Computed values

1. SbOF$_{2}$ (P$\bar{1}$, no. 2), (211) surface: r2SCAN+rVV10 valence band maximum below the vacuum level 8.0 eV
2. MoSi$_{2}$ (Fddd, no. 70): r2SCAN shear modulus of elasticity 131 GPa, E-modulus 328 GPa [experiment: MoSi2 (I4/mmm): Young's modulus 405 GPa (ceramic, sintered, approximately 5% porosity); MoSi2 (tetragonal, I4/mmm): shear modulus 166.5 GPa (about 96% dense, 6.041 g/cc)]
3. Mg$_{5}$Al$_{6}$O$_{14}$ (P$\bar{1}$, no. 2): r2SCAN bulk modulus K 185 GPa
4. MgCd$_{4}$Te$_{5}$ (I$\bar{4}$m2, no. 119): Boltzmann equation in r2SCAN+rVV10 κ$_{ph}$ anisotropy ratio (max/min, 300 K, r2SCAN-BTE) 1.25, smallest eigenvalue of the κ$_{L}$ tensor at room temperature (r2SCAN-BTE) 3.02 W/mK, r2SCAN+vdW average phonon linewidth-to-frequency ratio at room temperature 2.2 %, average lattice thermal conductivity at room temperature from the Boltzmann transport equation with r2SCAN 3.52 W/mK
5. Na$_{2}$SeO$_{4}$ (Cmcm, no. 63): a calculation of effective masses (r2SCAN on HSE06's structure, without spin-orbit coupling) electron density-of-states effective mass 0.54 m_0, m*$_{DOS}$,h 4.06 m_0, ⟨m$_{h}$*⟩ 4.06 m_0, minimum energy separation to the next conduction band for states near the CBM 1.66 eV, electron effective mass in the lightest direction 0.51 m_0, electron effective mass in the heaviest direction 0.58 m_0
6. NaTlBi4 (Pmmm): r2SCAN+rVV10 density ρ 9.49 g cm⁻³, ΔE vs. competing phases 43 meV/atom, cohesion energy 2.36 eV per atom, Fermi-level density of states 0.45 per eV per atom
7. NaGeVO5 (P21/c), (100) surface: r2SCAN+rVV10 valence band maximum below the vacuum level 8.0 eV
8. LiSm$_{3}$SiTe$_{3}$S$_{4}$ (P6$_{3}$, no. 173): r2SCAN (remark: 4f moments left out) net magnetic moment μ 0.0 μB per atom
9. LaTiO$_{2}$N (I2$_{1}$2$_{1}$2$_{1}$, no. 24): HSE06 calculated band-gap energy 2.3 eV
10. Y$_{4}$Se$_{3}$S (R$\bar{3}$m, no. 166): r2SCAN+rVV10 average volume per atom 23 A^3/atom
11. Cd$_{2}$Si$_{2}$As$_{3}$P (C2, no. 5): r2SCAN average volume per atom 23 A^3/atom
12. AlSiTe (R$\bar{3}$m, no. 166): HSE06 with spin-orbit coupling calculated band-gap energy 1.4 eV
13. PbS (Cmcm, no. 63): optB86b-vdW average volume per atom 26 A^3/atom [experiment: PbS (Fm-3m): volume 25.98 Å³/atom (200 K, diffraction)]
14. HgIn$_{4}$P$_{4}$S (R3m, no. 160): r2SCAN ε$_{∞}$ (r2SCAN) 9.48
15. ScMo$_{3}$C$_{3}$ (Pm$\bar{3}$m, no. 221): r2SCAN average volume per atom 12 A^3/atom
16. Ti$_{4}$O$_{7}$ (P1, no. 1): r2SCAN+U average volume per atom 11 A^3/atom [experiment: Ti4O7 (P-1): volume 10.56 Å³/atom (diffraction)]